First-principles data

## KZnAs (P-6m2)
rSCAN results
cell volume per atom: 26.2 Å³/atom
experimental value: KZnAs (P63/mmc): volume 26.43 Å³/atom (diffraction)

## Ge₃Si₂C₃ (Fmm2, no. 42)
LDA results
cell volume per atom: 12.9 Å³/atom

## BaIr2Cu (R3m)
MACE-MPA-0 (machine-learned potential) results
G_Hill: 30.58 GPa
modulus of elasticity (Hill average): 81.87 GPa
C11: 220.8 GPa
C12: 93.30 GPa
C13: 23.21 GPa
C33: 111.9 GPa

## CuBaF₄ (P4/mbm, no. 127)
PBEsol results
frequency of the lowest Γ-point optical mode (negative values denote imaginary frequencies): 27.41 1/cm